- CdZn$_{2}$S$_{3}$ (space group I-4m2, #119), +2% biaxial strain in the (001) plane, other dimensions held: Stillinger-Weber (force field) E(ε) − E(0) 9.320 meV atom⁻¹, average in-plane stress (tensile positive) 3.360 GPa
- zinc-blende CdS: r2SCAN+D3(BJ) volume 25.0 Å3/atom; vs lab value: volume = 24.81 Å³/atom (diffraction)
- In$_{2}$GaBP$_{4}$ (space group Pm, #6): GGA-PBEsol ρ 4.508 g/cm³, average nearest-neighbor distance ⟨d$_{NN}$⟩ 2.214 Å, lattice parameter along the a axis 6.255 Å, cell parameter along the b axis 3.776 Å, unit cell dimension c 6.770 Å, angle between the a and c axes of the conventional cell 90.12 °
- VMnB$_{4}$ (space group Pmmm, #47), -1.2% biaxial strain in the (100) plane: GGA-PBE total magnetic moment per atom 0.26 Bohr magnetons per atom
- WTi$_{3}$O$_{8}$ (space group P2/m, #10), +0.75% shear strain between [010] and [001]: vdW-DF-cx E(ε) − E(0) 0.203 meV atom⁻¹, τ 0.816 GPa
- CaHfAg2Sn4 (space group P4/mmm): GGA-PBEsol formation enthalpy -0.30 eV atom⁻¹
- In$_{2}$NSb (space group R3m, #160), +1.5% uniaxial strain along [11-20]: PET-OMat-S (machine-learned potential) E(ε) − E(0) 0.301 meV atom⁻¹, uniaxial stress (+ tensile, − compressive) 0.272 GPa
- h-BN: TPSS (remark: doubtful) hole conductivity effective mass (directional harmonic mean) 0.980 m_0